First-principles data

LuRbO2 (space group R-3m)
functional: HSE06
theoretical band gap: 5.03 eV

Y4Te3Se2S2 (space group C2/m)
functional: DD-r2SCANH with spin-orbit coupling
theoretical band gap: 2.21 eV

YSbO4 (space group P-1)
functional: HSE06
highest principal lattice thermal conductivity at 300 K from the Peierls–Boltzmann equation with the HSE06 hybrid functional: 6.24 W/(m·K)

Hf5Sb3N (space group P6_3/mcm)
functional: r²SCAN
shear modulus: 60 GPa
E-modulus: 157 GPa

Sn4Na2O9 (space group P-3c1)
functional: r2SCAN+rVV10
bulk modulus B_0: 137 GPa

SnBeCu2Te4 (space group I-4)
functional: r2SCAN+rVV10
frequency of the lowest Γ-point optical mode: 58 1/cm
maximum phonon frequency ω_max at Γ (with NAC): 437 1/cm
Pekar factor 1/ε_∞ − 1/ε_0: 0.00788

Bi3AsTe6 (space group R3m)
functional: optB86b-vdW
theoretical band gap: 0.18 eV

MnTc2Ge (space group Fm-3m)
functional: r²SCAN
volume per atom: 13.5 Å^3/atom

Al4Ta2Sc (space group I4/mmm)
functional: r²SCAN
volume per atom: 17.6 Å^3/atom

Nb5Ge3B (space group P63/mcm), (0001) surface
functional: r²SCAN
surface energy per unit area: 2.13 J/m2

AgCu7 (space group Fm-3m)
functional: r²SCAN
λ⟨ω²⟩ (r2SCAN, with any SOC correction): 50 meV²
logarithmically averaged phonon energy ħω_log: 16.7 meV

VLiF3 (space group R3c)
functional: r²SCAN
remark: the magnetic order is undecided
magnetic moment per atom: 0.60 μB/atom

Ta2Be3Zn (space group P63/mmc), (11-20) surface
functional: r2SCAN+rVV10
surface energy per unit area: 2.88 J/m2

MgS2O7 (space group P-1)
functional: HSE06
magnetic moment per atom: 0.00 μB/atom

TaZrSi (space group I4/mmm)
functional: r2SCAN, harmonic
r2SCAN-calculated lowest optical vibrational frequency at Γ (minus sign for imaginary modes): 138 1/cm
r2SCAN maximum zone-center phonon frequency without the nonanalytic correction: 351 1/cm
lowest r2SCAN vibrational frequency among modes that double the unit cell (negative for an imaginary mode): 12 1/cm
largest imaginary phonon frequency (r2SCAN, given as negative, 0 if none): 0 1/cm
highest lattice vibrational frequency from the r2SCAN meta-GGA: 360 1/cm
mode-averaged phonon frequency ω_avg from the r2SCAN meta-GGA: 213 1/cm

SbTeO3Cl (space group Pnma)
functional: G0W0 with spin-orbit coupling
theoretical band gap: 5.14 eV

TaTiN (space group P3m1)
functional: r²SCAN
E_form: -1.25 eV/atom

ZnHg2S3 (space group Cmc2_1)
functional: a model fitted to full electron-phonon transport (PBEsol, on bands fitted to HSE06's)
(S²σ)_max for electrons: 5.8 μW/(cm K²)

alpha-nickel diphosphate
functional: HSE06
ν (strongest IR line, HSE06): 1058 1/cm
band strength A of the most intense infrared absorption with the HSE06 hybrid functional: 1594 km/mol per formula unit
volume-normalized sum of all IR mode intensities calculated with HSE06: 69.11 km/mol per Å³
fraction of the total IR intensity in the strongest line (HSE06): 19 %
frequency of the highest optical mode at Γ calculated with the HSE06 hybrid functional, neglecting LO–TO splitting: 1248 1/cm

Zn2Ti3O (space group P4_132)
functional: r²SCAN
D_calc: 6.11 g/cm³
E_compound − E_competing phases: -8 meV/atom
cohesive energy per atom: 4.46 eV/atom
DOS(E_F): 0.65 per eV per atom

PtBa4O6 (space group R-3c)
functional: HSE06
highest principal lattice thermal conductivity at 300 K from the Peierls–Boltzmann equation with the HSE06 hybrid functional: 2.91 W/(m·K)

strontium zirconium oxide (SrZrO3) (space group Cmcm)
functional: HSE06
volume per atom: 13.8 Å^3/atom
observed: SrZrO3 (Pnma): volume 13.79 Å³/atom (diffraction)

TbNd (space group P6_3/mmc)
functional: r²SCAN
remark: 4f levels left out
theoretical band gap: 0.00 eV

TaTiCaNaO6 (space group Pc)
functional: HSE06
highest principal lattice thermal conductivity at 300 K from the Peierls–Boltzmann equation with the HSE06 hybrid functional: 3.16 W/(m·K)

VTi2O5 (space group C2/c)
functional: r²SCAN
shear modulus: 88 GPa
E-modulus: 230 GPa

MgLu2S4 (space group Pnma)
functional: Boltzmann equation in r2SCAN
wave-like tunneling fraction of the lattice thermal conductivity at 300 K from the Boltzmann transport equation with r2SCAN: 4.50 %
ratio of maximum to minimum directional lattice thermal conductivity at 300 K from the Boltzmann transport equation with the r2SCAN functional: 1.57
minimum over directions of the lattice thermal conductivity κ_l at 300 K from r2SCAN Boltzmann transport: 2.91 W/(m·K)
mean phonon Γ/ω at 300 K (r2SCAN BTE): 1.76 %
r2SCAN direction-averaged lattice thermal conductivity κ_L at 300 K: 3.83 W/(m·K)

RuTeSe (space group P2_13)
functional: r2SCAN+rVV10
magnetic moment per atom: 0.00 μB/atom

Si2TeS2 (space group Cc)
functional: HSE06
theoretical band gap: 2.22 eV

AlCdSbTe (space group Pmn2_1), start: r²SCAN
functional: G₀W₀@r2SCAN
minimum over k of E_c(k) − E_v(k) in r2SCAN-based G0W0: 2.13 eV
offset of the smallest direct gap above the band gap in G0W0 starting from r2SCAN: 0.00 eV

InGeO3 (space group P-31m)
functional: DD-RSH-CAM with spin-orbit coupling
theoretical energy by which the lowest direct gap exceeds the band gap with the DD-RSH-CAM functional: 0.07 eV

1T-hafnium(IV) selenide (space group P-3m1), temperature: 300
functional: HSE06+D3
highest principal lattice thermal conductivity at 300 K from the Peierls–Boltzmann equation with the HSE06 hybrid functional: 12.34 W/(m·K)
mean lattice contribution to the thermal conductivity at 300 K with all elements monoisotopic (Boltzmann equation, HSE06): 9.41 W/(m·K)
four-phonon scattering fraction for heat-carrying phonons at 300 K (BTE, HSE06): 5.3 %
cutoff MFP giving half of the total lattice thermal conductivity at 300 K by the BTE with the HSE06 hybrid functional: 65.7 nm
κ_lat (a axis, 300 K, HSE06 BTE): 12.34 W/(m·K)
b-axis lattice thermal conductivity at 300 K (HSE06, phonon BTE): 12.34 W/(m·K)

Al2Ti3 (space group I4/mmm)
functional: r²SCAN
largest local moment: 0.69 μB
saturation magnetization: 0.00 T
abs((N_↑ − N_↓)/(N_↑ + N_↓)) at E_F: 0.00 %
energy change from FM to the most stable non-FM ordering: -32 meV per magnetic atom